DFT results

## HfTiAs in No. 35, 2/2 superlattice
DFT-PBEsol results
V/N: 17.2 Å3/atom

## L12 PtNi3
DFT-r2SCAN results
electronic DOS in a window of about ±0.4 eV centered on the Fermi energy: 1.142 states/eV per atom
degree of spin polarisation around EF: -71.44 %
largest on-site spin moment: 0.879 μB
mL (most magnetic element): 0.040 μB

## ZnCdC2N4 in No. 166, 1/1 superlattice
HSE03 results
calculated bandgap energy: 3.28 eV

## AlGaTe3 in No. 44, 1/1 superlattice
TPSS results
strong-absorption edge at α = 10 × 10⁴ cm⁻¹: 2.503 eV
589 nm reflectivity: 27.72 %
n(589 nm): 3.212
absorption index k at 589 nm: 0.188
n(193 nm): 1.405
absorption index k at 193 nm: 2.166

## Sr2RuNbO6 in No. 225
DFT-r2SCAN results
electronic DOS in a window of about ±0.4 eV centered on the Fermi energy: 0.253 states/eV per atom
degree of spin polarisation around EF: -85.60 %
largest on-site spin moment: 0.800 μB

## ScNi4Zn in No. 216
mBEEF results
calculated bandgap energy: 0.00 eV

## Ti6NbMoCu4 in No. 47, 2/2 superlattice
DFT-PBEsol results
mean bond length at the Nb site for 14-fold coordination: 2.898 Å

## Pd3CuAgSb in Pmma, 2 + 2 superlattice
DFT-PBEsol results
calculated bandgap energy: 0.00 eV

## HfFeIrGa in No. 216
DFT-HSE06 results
lattice parameter a: 6.143 Å
crystal density: 14.22 g/cm³
average nearest-neighbor distance ⟨dNN⟩: 2.660 Å
mean bond length at the Ga site for 8-fold coordination: 2.660 Å

## RbEuO2 in R-3m
DFT-PBEsol results
V/N: 17.6 Å3/atom
expt.: volume = 17.98 Å³/atom (diffraction)

## LiCuAl2Se2S2 in No. 81, 2/2 superlattice
DFT-PBEsol results
conduction-band effective mass: 0.21 mₑ

## BaHgO2 in No. 166
DFT-r2SCAN results
V/N: 23.9 Å3/atom
expt.: BaHgO2 (P6322): volume = 20.59 Å³/atom (diffraction)

## xenotime-type dysprosium arsenate
PBEsol+SOC results
net magnetic moment μ: 0.82 μB/atom

## Sc3Ru2Co in No. 65
OFR2 results
remark: doubtful: it includes the strain energy of another functional's geometry
formation energy per atom: -0.46 eV/atom

## HfTiIr in No. 74
GAM results
electronic DOS in a window of about ±0.4 eV centered on the Fermi energy: 0.765 states/eV per atom

## BaAu2AlGa in No. 25, 1/1 superlattice
DFT-PBEsol results
remark: doubtful: two programs disagree under PBEsol
589 nm reflectivity: 69.37 %
n(589 nm): 2.030
absorption index k at 193 nm: 1.725

## IrGe in No. 62
optB86b-vdW results
589 nm reflectivity: 45.01 %
absorption index k at 589 nm: 2.318
n(193 nm): 2.124
absorption index k at 193 nm: 2.727

## NaAgCd2In2S6 in No. 6, 1/1 superlattice
DFT-HSE06 results
mean bond length at the Ag site for 4-fold coordination: 2.591 Å
mean bond length at the Na site for 4-fold coordination: 2.703 Å

## BaCa2SnO in No. 123
MACE-MPA-0+D3(BJ) (machine-learned potential) results
elastic tensor component C44: 30.14 GPa
frequency of the highest optical mode at Γ in the computed cell: 265.7 cm-1
Voigt-Reuss-Hill Poisson ratio ν_VRH: 0.239
longitudinal acoustic velocity (polycrystalline average): 4.602 km/s
transverse acoustic velocity vT in polycrystalline form: 2.693 km/s
Debye temperature ΘD from the average sound velocity: 301.1 K

## MgNbCo2 in No. 225
PBEsol+DMFT results
largest persistent d-electron local moment in the paramagnet: 0.391 μB
largest equal-time local magnetic moment of any d shell: 1.754 μB
mass enhancement m*/m: 1.700

## Ta2Nb2Mn3Fe in No. 25, 4/4 superlattice
PET-OMat-S (machine-learned potential) results
formation energy per atom: -0.18 eV/atom

## CoAgCu4 in Amm2, 1 + 1 superlattice
SCAN+rVV10 results
electronic DOS in a window of about ±0.4 eV centered on the Fermi energy: 0.364 states/eV per atom
degree of spin polarisation around EF: -16.62 %
largest on-site spin moment: 1.784 μB

## Fe3Pd4Ni in No. 139
DFT-HSE06 results
remark: doubtful: the cells may be in different spin or electronic states, so their differences needn't come from the stated change
net magnetic moment μ: 1.51 μB/atom

## Zr2TeSeS2 in Pm, 1 + 1 superlattice
r2SCAN+D3(BJ) results
mean bond length at the Se site for 3-fold coordination: 2.678 Å
mean bond length at the Te site for 3-fold coordination: 2.902 Å